Computed values

| Formula | Space group | Case | Functional | Remark | Result | experiment |
|---|---|---|---|---|---|---|
| ScIn2P2Sb | P-6m2 | in the unit cell of ScIn2P2As | PBE+D3(BJ) | - | computed band-gap energy 0.00 eV | - |
| InBPSb | R3m | on the lattice of InBPAs | PET-OMat-S+D3(BJ) (machine-learned potential) | - | VRH shear modulus G 40.62 GPa; modulus of elasticity (Hill average) 109.3 GPa; elastic stiffness coefficient c11 181.9 GPa; elastic stiffness coefficient c12 73.49 GPa; elastic stiffness coefficient c13 79.92 GPa; elastic stiffness coefficient c33 242.1 GPa | - |
| Sc2C2IBr | - | sheet, on the lattice of Y2C2IBr | PBE | - | avg. NN distance rNN 2.133 Å; geometric thickness (center to center of the outermost atoms) 6.145 Å; average distance from the Sc site to the atoms in its nearest-neighbour shell 2.449 Å | - |
| Nb6CdIn | Pm-3 | - | PET-OMat-S (machine-learned potential) | - | E_form 0.11 eV per atom | - |
| VNbO4 | P-4m2 | in the unit cell of LuNbO4 | PBEsol | doubtful | maximum local spin moment 1.398 μ_B | - |
| Cr2SbFeO6 | R3 | - | PBE+U | - | E_form -1.94 eV per atom | - |
| ordered Pd2Si0.5Ge0.5 | P-6m2 | in the unit cell of Co4SiGe | RPBE | - | density of electronic states g(E) within roughly 0.2 eV on either side of the Fermi level 0.328 states/eV per atom | - |
| SnHf3O8 | P3m1 | +1.5% biaxial strain in the (0001) plane, other dimensions held | CHGNet 0.3.0+D3(BJ) (machine-learned potential) | - | strain-induced change in total energy 6.682 meV/atom; mean in-plane normal stress in the tension-positive convention 2.277 GPa | - |
| tetragonal PtS | - | - | GW (G₀W₀@PBE) | - | computed minimum direct band gap 1.354 eV | band gap 0.64 eV (tetragonal, B17, polycrystal, thermal gap, p-type) |
| CeAgCuGe2 | I-4m2 | (001) in-plane biaxial strain of -0.5% | PBE | - | lattice parameter along the a axis 4.224 Å; c-axis length 10.75 Å; mass per unit volume 7.908 g/cm^3; avg. NN distance rNN 2.661 Å; minimum distance from Ge to its nearest neighbors 2.474 Å; distance from Ge to its farthest first-shell neighbor 2.562 Å | - |
| ordered Cd0.5Hg0.5Te | P3m1 | (0001) in-plane biaxial strain of +1% | PBEsol | - | frequency of the lowest Γ-point optical mode (negative values denote imaginary frequencies) 22.79 1/cm | - |
| KYTi2O6 | Amm2 | - | RPBE | - | computed minimum direct band gap 2.862 eV | - |
| cubic SrSnO3 | Pm-3m | - | rigid-ion Morse (force field) | - | B0 155 GPa | - |
| polar orthorhombic ZrO2 | - | - | HSE06@PBE | - | computed minimum direct band gap 6.022 eV | ZrO2 (monoclinic, P21/c): smallest direct gap 5.3 eV (electron energy loss spectroscopy) |
| GeSi2 | Cm | - | PET-MAD-S 1.6 (machine-learned potential) | - | average volume per atom 21.0 A^3/atom | - |
| Pb3ZrHfSnO9 | Pm | +1% uniaxial strain along [100] | rSCAN | - | directional harmonic mean hole mass ⟨1/mh*⟩⁻¹ 0.775 m_0 | - |
| MgFe2O4 | I41/amd | -0.8% axial strain in the [100] direction | PET-OMat-S (machine-learned potential) | doubtful | strain-induced change in total energy 0.432 meV/atom; uniaxial stress (tension positive) -1.480 GPa | - |
| TaNbO5 | Pmc21 | (001) in-plane biaxial strain of -2.25% | PET-OMAD-S (machine-learned potential) | - | average volume per atom 16.7 A^3/atom | - |
| SrCa2F6 | I4/mmm | uniaxial [100] strain of +3%, laterally clamped | PET-OMAD-S (machine-learned potential) | - | strain-induced change in total energy 4.857 meV/atom; uniaxial stress (tension positive) 3.554 GPa | - |
| Ga2Te2ClI | - | freestanding sheet, +0.75% equibiaxial in-plane strain | HSE03 | doubtful | EA 4.17 eV | - |
| LaTiO2S | P4/mmm | - | MACE-MPA-0 (machine-learned potential) | - | VRH shear modulus G 53.09 GPa; modulus of elasticity (Hill average) 142.5 GPa; elastic stiffness coefficient c11 262.2 GPa; elastic stiffness coefficient c12 160.3 GPa; elastic stiffness coefficient c13 76.82 GPa; elastic stiffness coefficient c33 225.1 GPa | - |
| cubic perovskite PbHfO3 | - | - | PBE | - | lattice parameter along the a axis 4.153 Å; mass per unit volume 10.06 g/cm^3; avg. NN distance rNN 2.248 Å; d_min(Pb–any atom) 2.936 Å | - |
| YZrPt4 | F-43m | pressure: 15 GPa | optB86b-vdW | - | average volume per atom 16.9 A^3/atom | - |
| BaSrTi2O6 | Fm-3m | - | BLYP | - | electron effective mass 0.59 m_0 | - |